Simulation summary

According to SevenNet-0 (machine-learned potential), PdInF6 [P-1] (-2.4% strain applied along the [100] axis) has an average volume per atom of 14.3 Å³ per atom.
According to PET-OMat-S+D3(BJ) (machine-learned potential), C7H9N [Fdd2] (at p = 2 GPa) has an average volume per atom of 7.9 Å³ per atom. In experiments on C7H9N (Fdd2) at ambient pressure, the volume is 9.48 Å³/atom (120 K, diffraction).
At the HSE06 hybrid DFT level, ZnGaAsS [R3m] (+0.8% biaxial strain parallel to (0001)) shows an average volume per atom of 21.8 Å³ per atom.
At the GGA-PBEsol level, Cu2ZnGaTe4 [I-4] (+1% strain applied along the [100] axis) shows an average volume per atom of 26.4 Å³ per atom.
According to MEAM (force field), NiCo3 [P4/mmm] has an average volume per atom of 11.0 Å³ per atom.
At the GFN1-xTB (tight binding) level, Pb3MgSe4 [R-3m] shows an average volume per atom of 24.5 Å³ per atom.
According to GGA-PBEsol, Ti3VN4 [Cmmm] has an average volume per atom of 9.1 Å³ per atom.
At the GGA-PBEsol level, Mo3Al4 [I4/mmm] shows an average volume per atom of 15.0 Å³ per atom.
At the rev-vdW-DF2 level, NbV2Se4Te2 [P3m1] (spins alternating (11-20) planes) shows an average volume per atom of 21.8 Å³ per atom.
According to MACE-MPA-0 (machine-learned potential), InGa6N4As3 [R3m] (-1% biaxial strain parallel to (0001)) has an average volume per atom of 16.8 Å³ per atom.
At the HSE06 hybrid DFT level, AlYZn2 [Fm-3m] shows an average volume per atom of 18.4 Å³ per atom.
According to HSE06 hybrid DFT, Sn2BAs [Cmcm] has an average volume per atom of 20.4 Å³ per atom.
At the PET-MAD-S 1.6 (machine-learned potential) level, TaW2Re4 [I4mm] shows an average volume per atom of 15.4 Å³ per atom.
At the r2SCAN meta-GGA level, MnB [Cmcm] (remark: doubtful) shows an average volume per atom of 8.4 Å³ per atom. Experimentally, MnB (Pnma) has a volume of 8.58 Å³/atom (diffraction).
According to HSE06 hybrid DFT, vanadyl phosphate [C2/c] has an average volume per atom of 11.3 Å³ per atom. In experiments on VPO5 (Pnma), the volume is 11.87 Å³/atom (diffraction).
At the HSE06+D3 level, InSeCl7 [P1] shows an average volume per atom of 30.6 Å³ per atom.
According to r2SCAN meta-GGA, Ba2Pd6GeAs [R-3m] has an average volume per atom of 21.8 Å³ per atom.
At the r2SCAN meta-GGA level, Cd4HgS4Te [Imm2] shows an average volume per atom of 27.4 Å³ per atom.
At the r²SCAN+D3(BJ) level, C6H8N3S5Re [P-1] shows an average volume per atom of 13.8 Å³ per atom.
At the r2SCAN meta-GGA level, HfNi2Ru4Zn [Amm2] (-1.5% biaxial strain parallel to (001)) shows an average volume per atom of 13.5 Å³ per atom.
At the GGA-PBEsol level, neptunium monophosphide [Fm-3m] shows an average volume per atom of 21.0 Å³ per atom.
At the PET-MAD-S 1.6+D3(BJ) (machine-learned potential) level, Cd2Hg4S3Se3 [P3m1] shows an average volume per atom of 27.2 Å³ per atom.
According to MACE-MPA-0 (machine-learned potential), AgCu2AsSe4 [P-42m] has an average volume per atom of 26.3 Å³ per atom.
According to GGA-PBEsol, LaGa2 [P6/mmm] (-3.6% biaxial strain parallel to (11-20)) has an average volume per atom of 22.0 Å³ per atom. When unstrained LaGa2 (P6/mmm) is measured, the volume is 23.72 Å³/atom (293 K, diffraction).